{"compound": "MgCu2O4", "space_group": "Fd-3m", "method": "PBE", "formation energy [eV per atom]": -1.03}
{"compound": "WMo3N4", "space_group": "P2/m", "method": "BLYP", "remark": "doubtful: it includes the strain energy of another functional's geometry", "formation energy [eV per atom]": -0.49}
{"compound": "Ni3Ag3GaBi", "space_group": "Pmm2", "method": "PBEsol", "formation energy [eV per atom]": 0.12}
{"compound": "V6AlSb", "space_group": "Pm-3", "method": "WC", "remark": "doubtful: it includes the strain energy of another functional's geometry", "formation energy [eV per atom]": -0.18}
{"compound": "Be2ZnCd3S6", "space_group": "P1", "method": "PBEsol", "formation energy [eV per atom]": -0.79}
{"compound": "HfWO5", "space_group": "Pmc21", "method": "LAK", "remark": "doubtful: it includes the strain energy of another functional's geometry", "formation energy [eV per atom]": -2.89}
{"compound": "scandium orthoaluminate", "space_group": "R3c", "method": "PBE", "formation energy [eV per atom]": -3.20}
{"compound": "AuBiNb2O6", "space_group": "Pmm2", "method": "PBEsol", "formation energy [eV per atom]": -1.93}
{"compound": "nickel monosilicide", "space_group": "Pmmn", "method": "SevenNet-l3i5 (machine-learned potential)", "remark": "doubtful: it relaxed to a cell whose proportions differ from the given one's by over 8%", "formation energy [eV per atom]": -0.46, "expt.": "NiSi (Pnma): formation enthalpy = -89.6 kJ/mol, or -0.464 eV/atom (298 K)"}
{"compound": "cobalt diantimonide", "space_group": "Pnnm", "method": "SCAN", "remark": "doubtful: it includes the strain energy of another functional's geometry", "formation energy [eV per atom]": -0.14, "expt.": "CoSb2 (P21/c): formation enthalpy = -54 kJ/mol (298 K)"}
{"compound": "GeSi3", "space_group": "P-4m2", "method": "PET-MAD-S 1.6 (machine-learned potential)", "formation energy [eV per atom]": 0.00}
{"compound": "TaNb3As2Sb2", "space_group": "Cm", "method": "PBEsol", "formation energy [eV per atom]": -0.43}
{"compound": "TiMoN2", "space_group": "P-3m1", "method": "PW91", "remark": "doubtful: it includes the strain energy of another functional's geometry", "formation energy [eV per atom]": -0.99}
{"compound": "HfWO4", "space_group": "Pmmm", "method": "PBE", "remark": "doubtful: it includes the strain energy of another functional's geometry", "formation energy [eV per atom]": -2.50}
{"compound": "BaAl2SnO6", "space_group": "P4/mmm", "method": "PBEsol", "formation energy [eV per atom]": -2.37}
{"compound": "LaBiAl2O6", "space_group": "P4/mmm", "method": "LDA", "formation energy [eV per atom]": -3.05}
{"compound": "zirconium(IV) silicate", "space_group": "P2", "method": "SevenNet-0 (machine-learned potential)", "formation energy [eV per atom]": -2.98, "expt.": "ZrSiO4 (phase not stated): formation enthalpy = -2033.4 kJ/mol (298 K)"}
{"compound": "ferroelectric lithium metaniobate", "method": "LAK", "remark": "doubtful: it includes the strain energy of another functional's geometry", "formation energy [eV per atom]": -2.92, "expt.": "formation enthalpy = -1365.2 kJ/mol, or -2.8299 eV/atom (hexagonal, 298 K)"}
{"compound": "ScCoPd", "space_group": "Imma", "method": "PBE", "formation energy [eV per atom]": -0.48}
{"compound": "In3AlO6", "space_group": "Cm", "method": "PBE+D3", "remark": "doubtful: it includes the strain energy of another functional's geometry", "formation energy [eV per atom]": -1.84}
{"compound": "CdZn4S4Te", "space_group": "R3m", "method": "PBE+D3", "formation energy [eV per atom]": -0.74}
{"compound": "Y2ZnP2Br2", "space_group": "R3m", "method": "LDA", "formation energy [eV per atom]": -1.26}
{"compound": "TaWS2Se2", "space_group": "Pm", "method": "PBE+D3(BJ)", "formation energy [eV per atom]": -0.84}
{"compound": "Hf3ZrO8", "space_group": "P-4m2", "method": "MACE-MPA-0 (machine-learned potential)", "formation energy [eV per atom]": -3.64}
{"compound": "CaPbHf2O6", "space_group": "Amm2", "method": "r2SCAN", "formation energy [eV per atom]": -3.26}
{"compound": "PbGeSe2", "space_group": "P4mm", "method": "rVV10", "formation energy [eV per atom]": -0.22}
{"compound": "Bi2SeTe2", "space_group": "R-3m", "method": "PBE+D3(BJ)", "formation energy [eV per atom]": -0.30, "expt.": "formation enthalpy = -101.6 kJ/mol (powder, 298 K, EMF of concentration cells)"}
{"compound": "Ge5Si3", "space_group": "Pmm2", "method": "PET-MAD-S 1.6 (machine-learned potential)", "formation energy [eV per atom]": 0.01}
{"compound": "In2Ga", "space_group": "Cmmm", "method": "LDA", "formation energy [eV per atom]": 0.05}
{"compound": "PtNi3Si4", "space_group": "P4mm", "method": "PET-OMat-S (machine-learned potential)", "formation energy [eV per atom]": -0.46}
{"compound": "Si3C2Ge", "space_group": "Imm2", "method": "rev-vdW-DF2", "formation energy [eV per atom]": 0.10}
{"compound": "HfMn", "space_group": "Pm-3m", "method": "MACE-MPA-0 (machine-learned potential)", "formation energy [eV per atom]": -0.18}